First-principles data

| formula | space group | system | method | remark | result | observed |
|---|---|---|---|---|---|---|
| Tl2O | R-3m | +0.75% uniaxial strain along [11-20] | r2SCAN+D3(BJ) | - | c 38.27 Å; density ρ 10.25 g/cm3; average nearest-neighbor distance 2.526 Å; distance from thallium to the closest atom in its first coordination shell 2.526 Å; longest Tl–neighbour distance in the first coordination sphere 2.541 Å; average strain perpendicular to the loading direction -0.267 % | unstrained Tl2O (rhombohedral, R-3m): density = 10.36 g/cm³; unstrained Tl2O (trigonal, R-3m): a = 3.516, c = 37.67 Å |
| Cd3Zn3TeS3Se2 | Cm | - | HSE06 | - | calculated band gap 1.73 eV | - |
| Cl3F | Cmc21 | - | r2SCAN+D3(BJ) | - | formation energy -0.32 eV per atom | - |
| Ba2CoB2O6 | R-3m | ε_biax = +3.6% in the (0001) plane | r2SCAN | - | lattice parameter a 5.559 Å; c 15.97 Å; density ρ 5.261 g/cm3; average nearest-neighbor distance 1.731 Å; distance from boron to the closest atom in its first coordination shell 1.399 Å; longest B–neighbour distance in the first coordination sphere 1.399 Å | - |
| Ni4AgGa | Cmmm | - | GAM | - | volume 12.7 Å^3/atom | - |
| VHfTaS6 | R3 | - | rev-vdW-DF2 | - | volume 19.6 Å^3/atom | - |
| MnCd7SeTe7 | Pmm2 | - | SevenNet-0 (machine-learned potential) | - | formation energy -0.46 eV per atom | - |
| Ag15P4S16Cl3 | I-43d | - | r2SCANh | - | calculated band gap 2.41 eV | - |
| C13H9NSe | P212121 | at p = 2 GPa | r2SCAN+D3(BJ) | - | calculated Eg (direct) 2.440 eV | - |
| PrSCl | P4/nmm | +1.2% shear strain between [110] and [001] | HSE06 | - | calculated band gap 1.70 eV | - |
| ZrSnPtSe6 | P3m1 | - | r2SCAN-L | doubtful: it includes the strain energy of another functional's geometry | formation energy -0.76 eV per atom | - |
| B2 titanium aluminide | - | - | r2SCAN-L | - | volume 15.8 Å^3/atom | - |
| KMgBiI6 | P312 | +1.5% biaxial strain in the (0001) plane | r2SCAN | doubtful | mh* (harmonic average over directions) 2.213 m0 | - |
| CoCu7 | P-6m2 | - | EAM (force field) | - | lowest zone-center optical phonon frequency (negative if imaginary) 97.60 cm^-1 | - |
| Ba3In2O6 | I4/mmm | ε_biax = -1.6% in the (001) plane | r2SCAN | - | volume 17.1 Å^3/atom | unstrained Ba3In2O6 (I4/mmm): volume = 17.33 Å³/atom (diffraction) |
| WPd8 | I4/mmm | - | MACE-MPA-0 (machine-learned potential) | - | volume 15.4 Å^3/atom | - |